Tersoff (force field) gives 15R-SiC (+0.8% biaxial strain in the (11-20) plane) a lowest q = 0 optical phonon frequency ν_opt (minus sign if imaginary) of 193.1 cm^-1.
HSE06 hybrid DFT predicts that Ca2IrZnC (P4/mmm) has a DOS near EF (about ±0.2 eV) of 0.311 states/eV per atom, a Hill shear modulus of 46.32 GPa, a polycrystalline Young's modulus (Hill) of 116.2 GPa, an elastic stiffness c11 of 136.0 GPa, an elastic stiffness c12 of 10.13 GPa and an elastic stiffness c13 of 24.64 GPa.
SevenNet-0 (machine-learned potential) predicts that YCa2SbO6 (R3) has a V/N of 13.9 Å³/atom.
MACE-MPA-0 (machine-learned potential) predicts that TiNiSi (P-62m) (remark: without LO-TO splitting) has a highest phonon wavenumber at q = 0 (without LO–TO splitting) of 375 cm^-1.
DFT (PBEsol) predicts that Al2In3Ga3N8 (P3m1) has a lowest q = 0 optical phonon frequency ν_opt (minus sign if imaginary) of 46.07 cm^-1, a Tr(κL)/3 at 300 K of 52.37 W m⁻¹ K⁻¹, a lattice thermal conductivity perpendicular to the c axis at 300 K of 67.92 W m⁻¹ K⁻¹, a phonon thermal conductivity along the c-axis at 300 K of 21.27 W m⁻¹ K⁻¹ and a directionally averaged lattice thermal conductivity at 300 K without isotope scattering of 54.84 W m⁻¹ K⁻¹.
As measured, Cs2LiYBr6 (Fm-3m) has a band gap of 5.7 eV. evGW0@PBEsol predicts that Cs2LiYBr6 (Fm-3m) has a computed minimum vertical band gap of 6.726 eV.
r2SCAN meta-GGA gives TiMo5 (Cmmm) a crystal density of 9.348 g/cc, an average nearest-neighbor distance of 2.693 Å, a lattice parameter a of 3.150 Å, a unit-cell parameter b of 13.38 Å, a lattice parameter c of 4.448 Å and an average distance from the Ti site to its 8 nearest neighbors of 2.745 Å.
HISS predicts that ZrWSi (Pnma) has a DOS near EF (about ±0.4 eV) of 0.302 states/eV per atom.
HSE06+D3 predicts that ZrSnSSe3 (P3m1) has a lowest q = 0 optical phonon frequency ν_opt (minus sign if imaginary) of 16.69 cm^-1.
HSE06 hybrid DFT predicts that Hf2MoPt (Fm-3m) has a V/N of 17.8 Å³/atom.
HSE06 hybrid DFT gives RbCdTlCl6 (P312) a V/N of 33.0 Å³/atom.
DFT (PBEsol) predicts that Sr2IrZnC (P4/mmm) has an elastic stiffness c33 of 354.8 GPa, an elastic stiffness c44 of 22.19 GPa, an orientationally averaged unscreened plasma frequency of 4.511 eV, an unscreened plasma energy in the basal plane of 3.457 eV, a ħω_p,c of 6.095 eV and a direction-averaged ρλ of 15.26 10⁻¹⁶ Ω m².
DFT (PBEsol) predicts that Pb3CdSe2Te2 (R3m) has a V/N of 29.1 Å³/atom.
DFT (PBEsol) gives SrCaS2O8 (R-3) an average electron effective mass of 0.49 m_0.
TM predicts that MgZrRuCu (P4mm) has a formation energy from the elements of -0.18 eV/atom.
r2SCAN meta-GGA predicts that LuScB2O6 (R-3) has a static k value of 12.3.
r²SCAN+rVV10 predicts that TaGaSeCl4 (C2) (-3% uniaxial strain along [100]) has a lowest q = 0 optical phonon frequency ν_opt (minus sign if imaginary) of -27.19 cm^-1.
DFT (PBEsol) gives ZnIn2GeN4 (Pm) a formation energy from the elements of -0.04 eV/atom.
Experimentally, unstrained PbF4 (I4/mmm) has a volume of 14.48 Å³/atom (diffraction). rev-vdW-DF2 predicts that PbF4 (I4/mmm) (+0.5% biaxial strain in the (001) plane) has a V/N of 15.2 Å³/atom.
r²SCAN+D3(BJ)-ATM gives Cs3CuF6 (P-1) (at 4 GPa) a largest on-site spin moment of 1.228 μB.
DFT (PBEsol) gives B20 RuGe (P213) (+1% uniaxial strain along [110]) a strain energy of 1.054 meV atom⁻¹ and a tension-positive uniaxial stress of 2.388 GPa.
rev-vdW-DF2 predicts that Si2S3 (R-3m) (remark: without LO-TO splitting) has a highest phonon wavenumber at q = 0 (without LO–TO splitting) of 485 cm^-1.
DFT-LDA predicts that Ag2ZnIn (Cmmm) has a DOS near EF (about ±0.2 eV) of 0.275 states/eV per atom and a ⟨vF⟩ of 10.59 10⁵ m/s.
SevenNet-0 (machine-learned potential) predicts that Mo3Co2Ni (P-6m2) (on the lattice of Mo3Ru2Ni) (remark: without LO-TO splitting) has a highest phonon wavenumber at q = 0 (without LO–TO splitting) of 218 cm^-1.
HSE06 hybrid DFT gives VW2 (I4/mmm) (+1.5% shear strain between [001] and [110]) a DOS near EF (about ±0.2 eV) of 0.393 states/eV per atom, a ⟨vF⟩ of 7.548 10⁵ m/s, a strain energy of 0.788 meV atom⁻¹ and a shearing stress (τ) of 1.190 GPa.
r²SCAN+D3(BJ)-ATM gives Mg2Pd3Sn (P-3m1) a DOS near EF (about ±0.2 eV) of 0.328 states/eV per atom.
vdW-DF3-opt2 gives PtSe2I6 (P-1) a formation energy from the elements of -0.35 eV/atom.
HSE06 hybrid DFT predicts that Sc4As3Se (Pm-3m) (remark: without LO-TO splitting) has a highest phonon wavenumber at q = 0 (without LO–TO splitting) of 253 cm^-1.
PET-OMat-S (machine-learned potential) gives Ag2CuSbTe4 (I-42m) (remark: without LO-TO splitting) a highest phonon wavenumber at q = 0 (without LO–TO splitting) of 162 cm^-1.
DFT (PBEsol) predicts that Co3Ge (Pm-3m) has a magnetization M of 0.65 μ_B/atom.
r²SCAN+rVV10 gives Ge2Sn2S3Te (Amm2) a formation energy from the elements of -0.25 eV/atom.
HSE06 hybrid DFT gives MoSTe (F-43m) a computed E_gap of 0.00 eV.